Calculations on monoclinic Sr4PtPd [C2/m, #12] with optB88-vdW (remark: without LO-TO splitting) yield a highest zone-center phonon frequency of 130 cm-1.
With r2SCAN0, we obtain for Ba2SeTe [R-3m] a calculated band gap of 3.35 eV.
With PBEsol, we obtain for orthorhombic KHg2InSe4 [I222, #23] a formation energy of -0.53 eV/atom.
With r2SCAN, we obtain for tetragonal Cs2NiF5 [P4/mmm, #123] a highest zone-centre vibration of the computed cell of 582.8 cm⁻¹ and a largest spin moment on one atom of 0.837 μB.
Calculations on trigonal Ga4N3As [P3m1, #156] (+3% uniaxial deformation along [1-100]) with PBEsol (remark: without LO-TO splitting) yield a highest zone-center phonon frequency of 625 cm-1.
Calculations on orthorhombic LaAgPdAu [Pmmm, #47] with PBEsol yield a formation energy of -0.42 eV/atom.
With r2SCAN+D3(BJ)-ATM, we obtain for LiNbO3-type ZnSnO3 [R3c] (+2.25% uniaxial strain along [0001]) a static dielectric constant of 15.8.
Calculations on LaRu2SiAs [I4mm] (at 4 GPa) with PBEsol yield a volume of 17.2 Å³/atom.
With HSE06, we obtain for tetragonal CaIrSn [P4/nmm, #129] (ε_biax = -1.5% in the (001) plane) a volume of 22.7 Å³/atom.
With PBEsol, we obtain for trigonal NiAuPb2 [P-3m1, #164] (ε_biax = -2.4% in the (10-10) plane) a lowest optical phonon at the zone centre (negative if imaginary) of 77.44 cm⁻¹.
With AM05, we obtain for tetragonal NiRhAl2 [P4/mmm, #123] a volume of 12.6 Å³/atom.
Experimentally, unstrained Ag (P63/mmc) has a volume of 18.04 Å³/atom (diffraction). With optB88-vdW, we obtain for 4H-Ag [P63/mmc, #194] (ε_biax = -2% in the (0001) plane) a volume of 17.1 Å³/atom.